Computed values

rhombohedral chromium tin oxide CrSnO3 (#146) was studied in PBEsol (remark: not the ground state), where its ρ equals 6.596 g/cm^3, its average nearest-neighbor distance equals 2.011 Å, its unit-cell edge length a equals 5.389 Å, its lattice constant c equals 13.13 Å and its average distance from the Cr site to its 6 nearest neighbors equals 1.965 Å.

Within SevenNet-l3i5 (machine-learned potential), monoclinic Ta2TiCN2 (#8) is found to have a lowest zone-centre optic mode frequency (negative when imaginary) of 93.39 cm^-1.

Within PET-OMat-S (machine-learned potential), monoclinic hafnium ruthenium nitride Hf3RuN2 (#9) is found to have a volume of 14.2 Å3/atom.

Within rev-vdW-DF2, hexagonal BAs (#194) is found to have a volume of 18.2 Å3/atom. In experiments on BAs (F-43m), the volume is 13.63 Å³/atom (diffraction).

Within PBEsol, SrHfO3 (P4/mbm) (-1.5% biaxial strain in the (110) plane) is found to have a calculated bandgap of 3.63 eV. When unstrained SrHfO3 (cubic perovskite, Pm-3m) is measured, the band gap is 6.1 eV.

monoclinic ordered Ge0.25Si0.75O2 (#12) (+1% uniaxial strain along [001]) was studied in PBE, where its conduction-band effective mass equals 0.42 mₑ.

CdZnSeTe (P3m1) was studied in PET-MAD-S 1.6 (machine-learned potential), where its heat of formation equals -0.69 eV atom⁻¹.

hexagonal Th-Sn compound Th5Sn3 (#193) was studied in PBEsol (remark: without LO-TO splitting), where its top zone-centre optical mode equals 157 cm^-1.

cubic Li-Ag-In compound Li2AgIn (#225) was studied in r2SCAN, where its volume equals 16.9 Å3/atom. As measured, Li2AgIn (F-43m) has a volume of 17.74 Å³/atom (diffraction).

InGaN2 (P-4m2) was studied in PBEsol (remark: without LO-TO splitting), where its top zone-centre optical mode equals 611 cm^-1.

Within PBEsol, a nanosheet of tin platinum telluride SnPtTe4 (+3.6% biaxial strain in its plane) is found to have an average nearest-neighbor distance of 2.752 Å, a geometric thickness (center to center of the outermost atoms) of 3.161 Å, a d_min(Pt–first shell) of 2.707 Å and a longest Pt–X distance (X = first-shell neighbor) of 2.713 Å.

rhombohedral ordered PbS0.5Se0.5 (#166) was studied in GW (G₀W₀@PBEsol), where its calculated direct gap E_g,dir equals 0.617 eV. In the lab, PbS0.5Se0.5 (alloy, Fm-3m) shows a band gap of 0.33 eV (300 K).